Computed values

Formula & Space group & System & Functional & Remark & Calculated band-gap energy [eV] & experiment \\
\hline
pyrite-type silicon dioxide & Pa-3, No. 205 & - & PBE0 & - & 7.4 & SiO2 (phase not stated): band gap 9.0 eV (300 K) \\
full-Heusler Ba$_{2}$AuSb & - & - & HSE06 & - & 1.0 & - \\
Si3GeSn2 & I-4m2 & +1% biaxial strain in the (001) plane & LDA & doubtful: the gap is so narrow that the bands may be crossed or inverted & 0.1 & - \\
SrCa$_{2}$SSe$_{2}$ & Immm, No. 71 & (001)-plane biaxial strain: -2.4% & QSGW & - & 4.0 & - \\
BaScAuTe$_{3}$ & P2$_{1}$/m, No. 11 & - & B1WC & - & 0.8 & - \\
Cs$_{4}$CdHgBr$_{2}$ & Amm2, No. 38 & - & r2SCAN & - & 0.0 & - \\
Ca$_{3}$Mg$_{2}$Cu$_{2}$As$_{4}$ & P-3m1, No. 164 & - & DSH & - & 1.1 & - \\
Cs$_{2}$PdSe$_{2}$ & Immm, No. 71 & - & PBEsol & - & 0.8 & - \\
RbMg4PAs2 & P4/mmm & - & evGW0@r2SCAN & - & 2.1 & - \\
Cu$_{2}$SiSe$_{3}$ & Cmc2$_{1}$, No. 36 & - & LDA & - & 0.4 & - \\
LaScP & I4/mmm & - & HSE06 & - & 0.0 & - \\
SnSi$_{3}$Ge$_{6}$ & Cm, No. 8 & under an applied pressure of 4 GPa & GFN1-xTB (tight binding) & doubtful: the gap is so narrow that the bands may be crossed or inverted & 0.1 & - \\
K$_{4}$SeTe & P4/mmm, No. 123 & - & DD-r2SCANH & - & 3.9 & - \\
Fr$_{2}$WOCl$_{5}$ & I4mm, No. 107 & under an applied pressure of 4 GPa & r2SCAN & - & 0.0 & - \\
Pt5InP & P4/mmm & on the lattice of Pt5AlP & HSE06 & - & 0.0 & - \\
Na$_{2}$PdC$_{2}$ & P-3m1, No. 164 & ε_[0001] = -3.6%, uniaxial & GLLB-SC & - & 2.1 & unstrained Na2PdC2 (P-3m1): smallest direct gap 2.09 eV (powder, diffuse reflectance) \\
ScZrN & P-6m2, No. 187 & (11-20)-plane biaxial strain: +1.5% & HSEsol & - & 0.0 & - \\
Mg$_{2}$Zn$_{3}$S$_{2}$Se$_{3}$ & R3m, No. 160 & - & r2SCAN50 & - & 5.4 & - \\
CaMgAgLa & F-43m & - & HSE06 & - & 0.0 & - \\
SiSn & Fmmm, No. 69 & (010)-plane biaxial strain: +0.8% & HSE06 & - & 0.0 & - \\
In4GaAlP2As4 & P1 & - & HSE06 & - & 1.2 & - \\
hcp ruthenium metal & P6$_{3}$/mmc, No. 194 & ε_[11-20] = +3%, uniaxial & HSE06 & - & 0.0 & unstrained Ru (hexagonal, P63/mmc): band gap 0 eV (a metal, no gap) \\
HfWS$_{2}$Te$_{2}$ & P3m1, No. 156 & - & HSE06 & - & 0.0 & - \\
RhIn$_{6}$ & P4/mmm, No. 123 & - & HISS+SOC & - & 0.0 & - \\
Na2AgAsTe4 & I-4 & - & DSH & - & 1.1 & - \\
RbBrF$_{2}$ & R-3m, No. 166 & (0001)-plane biaxial strain: -2.25% & HISS & - & 5.4 & - \\
WMoS$_{4}$ & P-6m2, No. 187 & - & GFN1-xTB (tight binding) & doubtful: it relaxed to a cell whose proportions differ from the given one's by over 8% & 0.9 & WMoS4 (alloy, P63/mmc): band gap 1.4 eV (photoluminescence at ambient conditions) \\
Sn2Ge3SiN8 & R3m & +1.5% uniaxial strain along [0001], other dimensions held & AM05 & - & 1.4 & - \\
4H-zinc sulphide & - & ε_[0001] = -0.5%, uniaxial & DD-r2SCANH & doubtful: the result may owe much to the strain of another method's geometry & 3.8 & unstrained ZnS (4H, P63mc): band gap 3.85 eV \\
tetragonal scheelite BVO & - & - & HSE06 & - & 3.4 & - \\
LaAuO$_{2}$ & R-3m, No. 166 & (0001)-plane biaxial strain: +1% & N12 & - & 2.7 & - \\
Ti$_{6}$InGa & P-6m2, No. 187 & - & PBEsol & - & 0.0 & - \\